First-principles data

HSE06+D3(BJ) gives C6H4BCl3N2Se (C2/m) a calculated VBM–CBM gap of 2.48 eV.
rVV10 gives GeH3BCl5NSi (P21/m) (at 1 GPa) a directional harmonic mean hole mass ⟨1/mh*⟩⁻¹ of 2.139 mₑ.
HISS gives Ba₅Mg (C2/m) (remark: without LO-TO splitting) an ω_max(Γ) of 152 cm-1.
HSE06 gives RbScGaF₇ (Amm2) a maximum distance from Rb to its first-shell neighbors of 3.268 Å.
LDA gives InTlCl6 (R-3) a C33 of 59.98 GPa, a C44 of 21.65 GPa, a ν (Hill average) of 0.330, a longitudinal wave speed cL in a polycrystal of 3.780 km s⁻¹, a polycrystalline shear wave velocity of 1.904 km s⁻¹ and an elastic Debye temperature θD of 222.9 K.
HSE06 predicts that PtIr2Si2 (P-3m1) has a lowest zone-centre optic mode frequency (negative when imaginary) of 137.6 cm-1.
EAM (force field) predicts that Fe₃Pd₈ (C2/m) has a polycrystalline shear modulus in the Voigt-Reuss-Hill approximation of 55.68 GPa, a VRH Young's modulus of 152.7 GPa, a ν (Hill average) of 0.371, a longitudinal wave speed cL in a polycrystal of 4.964 km s⁻¹, a polycrystalline shear wave velocity of 2.246 km s⁻¹ and an elastic Debye temperature θD of 313.3 K.
r2SCAN predicts that NbW₄V₅ (P4/mmm) has a mass density of 12.27 g cm⁻³, a mean distance to the closest neighbouring atom of 2.655 Å, a unit-cell edge length a of 3.075 Å, a unit-cell parameter c of 15.50 Å and a mean bond length between the V site and its 8 nearest neighbours of 2.671 Å.
PBEsol gives Mg₂Cu₃SbO₆ (R3̄c) (-1.6% isotropic strain within the (101̄0) plane) a volume per atom of 11.7 Å3/atom.
HLE16 predicts that C₆Cl₄O₂ (P2₁/c) (at 4.5 GPa) (remark: doubtful) has a conduction-band effective mass of 2.57 mₑ.
GW (G₀W₀@r²SCAN) predicts that chrysene (C₁₈H₁₂) has a calculated VBM–CBM gap of 4.15 eV. In experiments on it, the optical gap is 3.3 eV (20 K, transmission EELS).
PBEsol predicts that Au₆In₅ (C2/m) has a heat of formation of -0.19 eV/atom.
PBEsol+DMFT gives TiPt₂Al (P4/mmm) a largest persistent d-electron local moment in the paramagnet of 0.306 Bohr magnetons, a largest instantaneous d-shell magnetic moment of 1.644 Bohr magnetons and a quasiparticle mass renormalisation of 1.187.
r2SCAN predicts that SrPd₂In (Pmma) (+2% isotropic strain within the (001) plane) has a D(E) averaged from about 0.2 eV below to about 0.2 eV above EF of 0.386 states/eV per atom, a strain energy per atom of 6.551 meV/atom and an avg. in-plane stress (+ = tension) of 2.275 GPa.
TM gives Pt12Ag3Sn (P4/mmm) (on the lattice of Ni12Ag3Sn) a D(E) averaged from about 0.4 eV below to about 0.4 eV above EF of 0.546 states/eV per atom.
SCAN gives Ti₂VMoS₈ (Pmm2) (remark: doubtful) an optical extinction coefficient at a wavelength of 589 nm of 1.068.
HSE06 gives LaMn₂SiN (Cmcm) (+1.5% [100] uniaxial strain) a largest atomic spin magnetic moment of 3.920 Bohr magnetons.
HSE06 gives Pd₄NiAgIn₆ (I4/mmm) a volume per atom of 17.5 Å3/atom.
r2SCAN predicts that ordered Zr₀.₅Ti₀.₅Ta₆W (Fm3̄) has a unit-cell edge length a of 10.54 Å, a mass density of 15.20 g cm⁻³, a mean distance to the closest neighbouring atom of 2.695 Å, a shortest W–X distance (X in the first shell) of 2.940 Å and a maximum distance from W to its first-shell neighbors of 2.940 Å.
r2SCAN predicts that Ag₉Cu (P4/m) has a unit-cell edge length a of 6.439 Å, a unit-cell parameter c of 4.042 Å, a mass density of 10.25 g cm⁻³, a mean distance to the closest neighbouring atom of 2.833 Å, a shortest Ag–X distance (X in the first shell) of 2.818 Å and a maximum distance from Ag to its first-shell neighbors of 2.931 Å.
vdW-DF-cx gives Sr₂SH₂ (P3̄m1) a volume per atom of 20.8 Å3/atom.
PBEsol predicts that Ba2FeCuO4 (C2/m) (at 4.5 GPa) has a volume per atom of 15.9 Å3/atom.
WC predicts that rocksalt CdO (-1.6% isotropic strain within the (001) plane) has a D(E) averaged from about 0.2 eV below to about 0.2 eV above EF of 0.157 states/eV per atom and an avg. Fermi velocity vF of 2.372 10⁵ m/s.
PBEsol gives Cr₂Hf₂C₃ (R3m) (-1% isotropic strain within the (101̄0) plane) a volume per atom of 11.1 Å3/atom.
r2SCAN gives SrTi₃O₇ (P2₁/m) (-1% [100] uniaxial strain) a unit-cell edge length a of 6.577 Å, a lattice parameter b of 3.823 Å, a unit-cell parameter c of 10.76 Å, a mass density of 4.253 g cm⁻³, a mean distance to the closest neighbouring atom of 1.904 Å and a shortest O–X distance (X in the first shell) of 1.770 Å.
PBEsol+DMFT predicts that Pb₄MnSe₂Te₃ (I4mm) (+1.2% isotropic strain within the (001) plane) (remark: not the ground state) has a calculated VBM–CBM gap of 0.73 eV.
r2SCAN gives Y2Co6Al3B (P-6m2) (on the lattice of Y2Ir6Al3B) a magnetic moment per atom of 0.63 μB/atom.
HSE06 gives Ge₃Se₂S (Amm2) (+1.6% isotropic strain within the (001) plane) a D(E) averaged from about 0.2 eV below to about 0.2 eV above EF of 0.039 states/eV per atom.
PET-OMat-S (machine-learned potential) predicts that MgCr5Se8 (F-43m) has a volume per atom of 21.9 Å3/atom.
rMS-RPBEl predicts that PdPtTi₂ (Pm) (remark: doubtful: it includes the strain energy of another functional's geometry) has a heat of formation of -0.81 eV/atom.
DD-RSH-CAM gives C4HN5 (P21/c) (+1% uniaxial strain along [100]) a calculated direct band gap of 7.068 eV.
PBEsol+DMFT gives Hf₂Ti₃Fe (R3̄m) a largest persistent d-electron local moment in the paramagnet of 0.138 Bohr magnetons, a largest instantaneous d-shell magnetic moment of 1.728 Bohr magnetons and a quasiparticle mass renormalisation of 1.123.